| Compound | Space group | Case | Theory | Remark | Result | lab value |
|---|---|---|---|---|---|---|
| gamma-CuBr | F-43m | - | r²SCAN | - | a-axis lattice constant 5.658 angstrom | a = 5.69 Å (zinc blende, 300 K, X-ray diffraction) |
| LaV2Al20 | Fd-3m | - | rVV10 | - | v_L 7.15 km/s; shear wave velocity 4.28 km/s; Debye characteristic temperature 549 K | Debye temperature = 430 K (CeCr2Al20-type cubic, powder, calorimetric, heat capacity) |
| scheelite-type BaMoO4 | - | - | RPBE | without LO-TO splitting | highest optical phonon frequency at Γ 864 cm⁻¹ | highest zone-centre phonon = 892 cm⁻¹ (spontaneous Raman) |
| LiBa4Ta3O12 | P63mc | - | r2SCAN+D3 | of the electrons alone, at long wavelengths | RI 2.08; refractive index anisotropy (Δn) 0.0618 | - |
| TmPt2 | Fd-3m | - | revPBE+D3 | - | a-axis lattice constant 7.532 angstrom | a = 7.556 Å (diffraction) |
| zircon TbVO4 | - | - | MS2 | - | bulk modulus B_0 141 GPa | bulk modulus = 122 GPa (zircon, powder, 300 K, high-pressure synchrotron XRD) |
| Na2Ti2Sb2O | I4/mmm | - | r2SCAN0 | - | average volume per atom 21 Å³ per atom | volume = 20.40 Å³/atom (diffraction) |
| NbIr | P4/mmm | - | SCAN | - | average volume per atom 16 Å³ per atom | volume = 15.66 Å³/atom (diffraction) |
| P-phase NaNbO3 | - | - | BEEF-vdW | - | average volume per atom 12 Å³ per atom | volume = 11.88 Å³/atom (diffraction) |
| YbAl2 | Fd-3m | - | r²SCAN | - | a-axis lattice constant 7.826 angstrom | a = 7.877 Å (Cu2Mg type) |
| hexagonal Na3Sb | P63/mmc | on the r2SCAN+rVV10 structure | QSGW | - | calculated E_g^dir 1.86 eV | band gap = 1.1 eV (hexagonal, Na3As type, n-type) |
| beta-K3AlF6 | - | - | PBE+D3 | - | average volume per atom 15 Å³ per atom | - |